WMoSe4, sheet, +3.6% uniaxial strain in its plane, at right angles to a shortest lattice vector, other dimensions held by PET-OMat-S (machine-learned potential) → energy relative to the unstrained cell 12.54 meV/atom, uniaxial stress, positive in tension 3.420 N/m
tetragonal SrTi$_{2}$HfO$_{6}$ [P4/mmm, #123] by TPSS (remark: doubtful: it includes the strain energy of another functional's geometry) → formation energy -2.8 eV/atom
monoclinic Cu$_{2}$InAlO$_{4}$ [P2/m, #10] by GGA-PBE → lattice constant a 5.475 Å, lattice constant b 3.103 Å, lattice constant c 6.043 Å, density 5.664 g/cm³, mean distance to the nearest neighbour 1.910 Å, β of the conventional cell 108.1 °
Th2SbO2I [P4mm], on the lattice of Th2AsO2I by MACE-MPA-0 (machine-learned potential) → bulk modulus 119 GPa
hexagonal AlB$_{2}$N$_{2}$P [P$\bar{6}$m2, #187], pressurized to 3 GPa by PBE0 (remark: doubtful: the run may have ended in a false, metastable or unconverged electronic or spin state) → computed smallest direct gap 0.465 eV
L1₁-ordered PtCu, (0001) in-plane biaxial strain of +2% by GGA-PBE (remark: doubtful) → energy relative to the unstrained cell 11.46 meV/atom
L12 FeNi$_{3}$, +1.5% [001] uniaxial strain by EAM (force field) → energy relative to the unstrained cell 1.722 meV/atom, uniaxial stress, positive in tension 3.594 GPa
Al2AsSb [R3m], -4.5% uniaxial strain along [0001] by GGA-PBEsol → lattice constant a 4.235 Å, lattice constant c 19.65 Å, density 4.093 g/cm³, mean distance to the nearest neighbour 2.492 Å, shortest distance from As to its first shell of neighbours 2.422 Å, longest distance from As to its first shell of neighbours 2.524 Å
ε-GaTe [P-6m2] by HSE → computed smallest direct gap 1.098 eV; vs expt.: GaTe (P63/mmc): smallest direct gap 1.45 eV (film, optical transmission)
ZrWO5 [Pm] by HSEsol → computed band gap 1.8 eV
galena (lead(II) sulfide), NaCl-type starting structure by GGA-PBEsol → volume 26 Å³/atom; vs expt.: volume 25.98 Å³/atom (200 K, diffraction)
MoZr2CN2 [P3m1], at 6 GPa by GGA-PBE → lattice constant a 3.201 Å, lattice constant c 7.720 Å, density 7.717 g/cm³, mean distance to the nearest neighbour 2.211 Å, mean distance from the Mo site to its 6 nearest neighbours 2.224 Å
trigonal Cd$_{6}$S$_{5}$Se [P3m1, #156] by PET-MAD-S 1.6 (machine-learned potential) → volume 26 Å³/atom
monoclinic PtCrO$_{2}$ [C2/m, #12], +3.6% [001] uniaxial strain by GGA-PBEsol → longest distance from Pt to its first shell of neighbours 2.044 Å, mean transverse strain -1.344 %
trigonal AlBP$_{2}$ [P3m1, #156], (0001) in-plane biaxial strain of +2% by GGA-PBEsol → volume 16 Å³/atom
tetragonal Cs$_{3}$CoBr$_{5}$ [I4/mcm, #140], collinear AFM, moments changing sign from one (101) plane to the next by rSCAN (remark: doubtful: it includes the strain energy of another functional's geometry) → energy relative to the ferromagnetic start 0.05 meV per Co atom
monoclinic NbPtSe$_{2}$Te$_{2}$ [P2/m, #10] by PET-OMat-S (machine-learned potential) (remark: doubtful: it includes the strain energy of another functional's geometry) → formation energy -0.4 eV/atom
HfV2H4 [I41/a] by r²SCAN → volume 8 Å³/atom
tetragonal PZT 50/50 (Pb$_{2}$ZrTiO$_{6}$) [P4/mmm, #123] by GGA-PBE → volume 14 Å³/atom
SrPbHfTiO6 [I-4], +1% biaxial strain in the (100) plane by GGA-PBEsol → lattice constant c 8.143 Å, density 7.961 g/cm³, mean distance to the nearest neighbour 2.097 Å, shortest distance from O to its first shell of neighbours 1.952 Å, longest distance from O to its first shell of neighbours 2.116 Å, strain normal to the (100) plane -0.838 %
InGa2Sb3 [P63mc] by PET-OMat-S (machine-learned potential) → shear modulus (Hill average) 22.60 GPa, Young's modulus (Hill average) 57.08 GPa, elastic constant C11 71.56 GPa, elastic constant C12 28.97 GPa, elastic constant C13 18.13 GPa, elastic constant C33 87.85 GPa
Sc3AlO6 [R3] by GGA-PBE (remark: doubtful: it includes the strain energy of another functional's geometry) → formation energy -3.5 eV/atom
Zr2Pd3AlCl2 [I-4m2] by optB88-vdW (remark: doubtful: it includes the strain energy of another functional's geometry) → formation energy -1.0 eV/atom
rhombohedral ScIn$_{2}$GaO$_{6}$ [R3, #146] by r²SCAN → mean electron effective mass 0.31 m_e